MgBe2P2 in P-3m1
functional: DFT-r2SCAN
atomic volume: 14.3 Å³/atom

HfO2 in Pnma
functional: r²SCAN0
atomic volume: 13.9 Å³/atom
experiment: HfO2 (P21/c): volume 11.53 Å³/atom (diffraction)

ZrN in P6_3/mmc
functional: DFT-r2SCAN
atomic volume: 12.1 Å³/atom
experiment: ZrN (Fm-3m): volume 11.99 Å³/atom (diffraction)

Al3SiS6 in P-6
functional: DFT-r2SCAN
atomic volume: 24.3 Å³/atom

L12 Ni3Ge
functional: DFT-r2SCAN
atomic volume: 11.0 Å³/atom

ScSI in Pmmn
functional: r²SCAN+rVV10
atomic volume: 29.5 Å³/atom

SiAsPS6 in Cc
functional: r²SCAN+rVV10
atomic volume: 23.9 Å³/atom

Mg2BN2Cl in P6_3/mmc
functional: DFT-HSE06
atomic volume: 13.4 Å³/atom
experiment: Mg2BN2Cl (Pbca): volume 14.26 Å³/atom (diffraction)